Calculated properties

Ge1 Se2 (Fdd2), (100)-plane biaxial strain: -2.4% / r²SCAN / cell parameter a 12.62 Å / unit cell dimension b 23.30 Å / lattice parameter c 7.204 Å / D_calc 4.339 g/cm^3 / average nearest-neighbour interatomic distance 2.361 Å / shortest Se nearest-neighbour distance 2.351 Å; vs lab value: unstrained Ge1 Se2 (layered, α-GeS2 type, P21/c): density 4.39 g/cm³
ordered Hf₀.₂₅Ti₀.₇₅O₂ (C222) / r²SCAN (remark: doubtful) / directionally averaged hole effective mass (harmonic mean) 2.475 m_0
Bi3 Cs1 Mg2 Zn2 (R3̄m) / PET-MAD-S 1.6 (machine-learned potential) / ΔH_f -0.31 eV/atom
C4H7BrINTe2 (Cc), +2% uniaxial strain along [001] / r2SCAN+SOC (remark: doubtful) / electron band mass 4.17 m_0
Bi1 In1 O8 Ta2 (I4̄) / HSE06 / calculated electronic band gap 3.06 eV
PdNi2Ag2In (P3m1), on the lattice of PdNi2Cu2In / PBEsol / average nearest-neighbour interatomic distance 2.525 Å / mean Ag-site bond distance (CN = 14) 2.741 Å
Ag4 Al1 Au4 (Cm) / HSE06 / DOS within ~0.2 eV of E_F 0.241 states/eV per atom
ordered MoTiS₁.₅Te₂.₅ (P3m1) / OFR2 / DOS within ~0.4 eV of E_F 0.409 states/eV per atom
Co6 Ni1 Pt1 (C2/m), ε_[100] = -2.4%, uniaxial / PBEsol / cell parameter a 7.702 Å / unit cell dimension b 3.585 Å / lattice parameter c 7.127 Å / D_calc 11.46 g/cm^3 / average nearest-neighbour interatomic distance 2.417 Å / shortest Ni nearest-neighbour distance 2.418 Å
S2 Sb1 (C2/m), (001)-plane biaxial strain: +3% / SevenNet-l3i5+D3(BJ) (machine-learned potential) / cell volume per atom 23.1 Å^3/atom
Hf1 O8 Sn3 (Cmmm), (100)-plane biaxial strain: -0.75% / PBEsol (remark: without LO-TO splitting) / highest Γ-point phonon frequency 770 cm⁻¹
Zn2Si2P3Sb (C2), on the lattice of Zn2Si2P3As / M05 / calculated lowest direct bandgap 2.284 eV
Ir3 Si1 (I4/mcm) / LAK (remark: doubtful: the average over energy may be far from the value at the Fermi level itself, and can even change the other way) / DOS within ~0.2 eV of E_F 0.509 states/eV per atom
Au1 Bi1 La1 Sb1 (Pmm2), ε_[001] = -3%, uniaxial / r²SCAN / DOS within ~0.2 eV of E_F 0.355 states/eV per atom / strain energy 2.673 meV/atom / uniaxial stress (+ tensile, − compressive) -1.128 GPa
CsH (Pm-3m), +2% biaxial strain in the (111) plane / vdW-DF-C09 / cell volume per atom 26.6 Å^3/atom; vs lab value: unstrained CsH (Fm-3m): volume 32.40 Å³/atom (diffraction)
Cu4CoSn2S7 (C2) / optB86b-vdW (remark: not the ground state) / magnetization M 0.21 μB/atom
Mn1 Zn2 (P4/mmm) / r²SCAN (remark: not the ground state; doubtful) / ΔH_f 0.11 eV/atom
Al2 As1 Ga1 In3 N5 (Cm) / PET-OMat-S (machine-learned potential) / cell volume per atom 15.1 Å^3/atom
Mg2 P4 Sr3 (C2/m), (100)-plane biaxial strain: +2% / vdW-DF2 / cell volume per atom 26.6 Å^3/atom
TaW2Ti4Nb2 (C2/m) / r²SCAN / mean Nb-site bond distance (CN = 14) 2.998 Å
As1 In3 Sb2 (Cm) / AM05 / DOS within ~0.2 eV of E_F 0.398 states/eV per atom
As3 B1 Ga4 N2 (R3m) / PBEsol / cell volume per atom 16.8 Å^3/atom
Co7 Mn1 Ni2 (P3m1) / MACE-MPA-0 (machine-learned potential) / ΔH_f 0.02 eV/atom
Hf1 O4 Si1 (Cmmm) / PBEsol / cell volume per atom 10.1 Å^3/atom; vs lab value: Hf1 O4 Si1 (I41/amd): volume 10.73 Å³/atom (diffraction)